DFT results

According to DFT (PBE), Fe9Pt2Pd (P4/mmm) (+1.5% (100) biaxial strain) has an atomic volume of 13.0 Å3/atom. According to DFT (PBE), HfAgGa2 (P4/mmm) (+1.5% (001) biaxial strain) has an atomic volume of 17.9 Å3/atom. At the DFT (LDA) level, Li4Fe3NiO8 (R-3m) shows an atomic volume of 7.8 Å3/atom. At the optB88-vdW level, Cs2PtH3F3 (Fmm2) shows an atomic volume of 19.0 Å3/atom. At the PET-OMat-S (machine-learned potential) level, TaTiCN (R3m) shows an atomic volume of 10.5 Å3/atom. At the DFT (PBEsol) level, SnGeSi14 (P-42m) (+1.5% axial strain in the [001] direction) shows an atomic volume of 21.1 Å3/atom. According to DFT (LDA), D023 ZrAl3 (I4/mmm) (at 7.5 GPa) has an atomic volume of 15.7 Å3/atom. Measurements on ZrAl3 (I4/mmm) at ambient pressure find a volume of 17.34 Å³/atom (diffraction). At the DFT (PBE) level, Sc3Al2BN6 (P3m1) shows an atomic volume of 11.9 Å3/atom. At the RPBE level, cuprite copper(I) oxide shows an atomic volume of 13.9 Å3/atom. As measured, it has a volume of 12.97 Å³/atom (diffraction). At the SevenNet-0 (machine-learned potential) level, TaSbO5 (Pm) (-1.6% (100) biaxial strain) shows an atomic volume of 13.9 Å3/atom. At the DFT (PBE) level, In4PO4Cl (C2/m) shows an atomic volume of 18.5 Å3/atom. At the DFT (PBE) level, Ti3Sn3N8 (P-6) shows an atomic volume of 15.6 Å3/atom. At the PBE+D3(BJ) level, Mo2S3Se (Pmn2_1) (+3% (010) biaxial strain) shows an atomic volume of 18.8 Å3/atom. According to vdW-DF-C09, B2 MgAg (at 6 GPa) has an atomic volume of 16.6 Å3/atom. When MgAg (Pm-3m) at ambient pressure is measured, the volume is 16.85 Å³/atom (diffraction). According to DFT (PBE), Mg2WGeO6 (R3) has an atomic volume of 11.4 Å3/atom. At the MACE-MPA-0 (machine-learned potential) level, InGaO3 (Cm) (+2% axial strain in the [001] direction) shows an atomic volume of 12.5 Å3/atom. In the lab, unstrained InGaO3 (P63/mmc) shows a volume of 11.42 Å³/atom (diffraction). At the DFT (PBEsol) level, MgZn2SeTe2 (Imm2) (-0.8% (001) biaxial strain) shows an atomic volume of 27.4 Å3/atom. According to SevenNet-0 (machine-learned potential), MgHgZnTe3 (Pm) has an atomic volume of 33.6 Å3/atom. At the SCAN level, AuAgCd2 (Fm-3m) shows an atomic volume of 18.4 Å3/atom. Measurements on it find a volume of 18.35 Å³/atom (diffraction). At the MACE-MPA-0+D3(BJ) (machine-learned potential) level, copper iodide (P3m1) (+2% (0001) biaxial strain) shows an atomic volume of 26.1 Å3/atom. When unstrained CuI (F-43m) is measured, the volume is 29.08 Å³/atom (diffraction). At the PET-OMat-S (machine-learned potential) level, WTa3N4 (P2/m) shows an atomic volume of 10.7 Å3/atom. According to DFT (PBEsol), Mn2Co2N (P4/mmm) (-1% (110) biaxial strain) has an atomic volume of 10.0 Å3/atom. According to DFT (LDA), SrGdCuO4 (I4mm) has an atomic volume of 11.8 Å3/atom. According to DFT (PBEsol), ZrCrNbN3 (Imm2) (at 16 GPa) has an atomic volume of 9.8 Å3/atom. According to DFT (PBEsol), Ba2ZrPbO6 (P4/mmm) (+1% uniaxial strain along [001]) has an atomic volume of 15.2 Å3/atom. According to DFT (PBE), hcp titanium (+2.4% (0001) biaxial strain) has an atomic volume of 17.9 Å3/atom. Measurements on unstrained Ti (P63/mmc) find a volume of 17.64 Å³/atom (diffraction). At the DFT (PBEsol) level, Cu3Au-type HfRh3 (at 10 GPa) shows an atomic volume of 14.2 Å3/atom. When HfRh3 (Pm-3m) at ambient pressure is measured, the volume is 14.96 Å³/atom (diffraction). At the DFT (PBEsol) level, zirconium titanate (P2_1/m) shows an atomic volume of 11.4 Å3/atom. At the r²SCAN+D3(BJ)-ATM level, WMoS4 (P-6m2) shows an atomic volume of 18.2 Å3/atom. At the DFT (PBE) level, Pd2Si3 (P-3m1) shows an atomic volume of 16.0 Å3/atom. According to PW91, YLi3 (Fm-3m) has an atomic volume of 23.3 Å3/atom. At the DFT (PBEsol) level, In2ScLaO6 (P-6m2) shows an atomic volume of 14.6 Å3/atom.